Simulation summary

formula & space group & system & observed & functional & remark & result \\
\hline
triclinic Ti16Ge24Si8F & P1 & spin-restricted & - & r2SCAN & - & theoretical density 6.05 g/cm³; atomization energy per atom 4.62 eV atom⁻¹; density of states at the Fermi energy 0.32 per eV per atom \\
rhombohedral ZnCN2 & R-3m & - & ZnCN2 (I-42d): volume = 13.16 Å³/atom (293 K, diffraction) & r2SCAN & - & V/N 10.6 A^3/atom \\
orthorhombic Ge4Se3S & Pmn21 & - & - & G0W0@r2SCAN (with r2SCAN's spin-orbit coupling added) & - & minimum vertical band gap from one-shot GW with spin-orbit coupling 1.02 eV; theoretical difference between the direct and fundamental band gaps (G0W0+SOC) 0.02 eV \\
bixbyite In2O3 & - & Cu_i defect & - & a hydrogen-like model (on r2SCAN's band mass) & a hydrogen-like estimate & DD-RSH-CAM donor transition level below the conduction band minimum 0.03 eV \\
trigonal AlSiTe3 & P-31m & - & - & HSE06 & - & HSE06 hole complexity factor 3.0; smallest principal hole effective mass (HSE06) 0.25 m0; largest principal hole effective mass (HSE06) 21.46 m0; smallest HSE06-calculated vertical energy distance from the hole band to the next band near the VB edge 0.23 eV; assured HSE06 complexity factor for holes 3.0; assured DOS mass md* for holes from HSE06 0.77 m0 \\
tetragonal LiMn2Ni9 & P4/mmm & - & - & r2SCAN & - & theoretical density 8.16 g/cm³; energy relative to competing phases 32 meV per atom; atomization energy per atom 4.26 eV atom⁻¹; density of states at the Fermi energy 0.59 per eV per atom \\
CsCrV2O7 & P2/c & - & - & r2SCAN+U & - & V/N 13.3 A^3/atom \\
orthorhombic BaYCuTe3 & Cmcm & - & - & r2SCAN+rVV10 & - & net magnetization 0.00 Bohr magnetons per atom \\
Mg3Te2Se & Cmc21 & - & - & r2SCAN with spin-orbit coupling & - & CB-edge spin splitting Δc from r2SCAN 0.000 meV; r2SCAN k-linear spin-splitting coefficient at the CBM 0.02 eV Å; proportion of Rashba-type spin texture at the CB edge calculated with r²SCAN 0.00 %; valley splitting energy at the top of the valence band with the r2SCAN meta-GGA 0.000 meV \\
cubic Ne63Cu & Fm-3m & - & - & HSE06 & - & theoretical VBM–CBM gap 1.83 eV \\
YAg8 & I4/mmm & (301) surface & - & r2SCAN & - & WF 4.01 eV \\
tetragonal Mn12Ge5 & I4/m & - & - & r2SCAN & - & largest local moment 3.74 μ_B; μ0M 0.00 T; magnitude of the spin polarization at the Fermi level 0.00 %; energetic preference for ferromagnetism over the lowest-lying alternative ordering -92 meV per magnetic atom \\